First-principles data

YVO4 [I41/amd]
functional: GGA-PBEsol
mean atomic volume: 13.1 Å³/atom
experiment: volume 13.28 Å³/atom (diffraction)

CrB-type NbB, +1.5% biaxial strain in the (001) plane
functional: PET-MAD-S 1.6 (machine-learned potential)
mean atomic volume: 11.7 Å³/atom
experiment: unstrained NbB (Cmcm): volume 11.39 Å³/atom (diffraction)

orthorhombic Ti3MoAl2 [No. 65], +3% biaxial strain in the (100) plane
functional: GGA-PBEsol
mean atomic volume: 16.3 Å³/atom

trigonal Sm2CN2O2 [No. 164]
functional: GGA-PBEsol
mean atomic volume: 14.5 Å³/atom

Fe3Co3Pd2 [P4mm]
functional: MACE-MPA-0 (machine-learned potential)
mean atomic volume: 12.7 Å³/atom

monoclinic Ru4NiAl5 [No. 12]
functional: r²SCAN
mean atomic volume: 13.0 Å³/atom

Mn2NiMoO6 [R3], at 8 GPa
functional: SevenNet-l3i5 (machine-learned potential)
mean atomic volume: 10.7 Å³/atom

orthorhombic CuAlTe2 [No. 31]
functional: r²SCAN
mean atomic volume: 27.6 Å³/atom

tetragonal AgTaF6 [No. 132]
functional: r²SCAN0+SOC
mean atomic volume: 14.7 Å³/atom
experiment: volume 14.98 Å³/atom (diffraction)

cubic Nb [No. 223]
functional: r²SCAN
mean atomic volume: 18.5 Å³/atom
experiment: Nb (Im-3m): volume 18.07 Å³/atom (diffraction)

orthorhombic Ba2SrSn3O9 [No. 65]
functional: GGA-PBEsol
mean atomic volume: 13.8 Å³/atom

trigonal AuCd2SnBi [No. 156]
functional: r²SCAN
mean atomic volume: 26.5 Å³/atom

GeSc2Se2Te2 [R-3m]
functional: r²SCAN
mean atomic volume: 30.0 Å³/atom

triclinic Al4SiGeS10 [No. 1]
functional: PET-OMat-S (machine-learned potential)
mean atomic volume: 24.9 Å³/atom

tetragonal Mn2Pd5Cu [No. 139]
functional: GAM
mean atomic volume: 15.7 Å³/atom

tetragonal Zn3P2, -1% biaxial strain in the (001) plane
functional: HSE
mean atomic volume: 18.5 Å³/atom
experiment: unstrained Zn3P2 (P42/nmc): volume 18.59 Å³/atom (diffraction)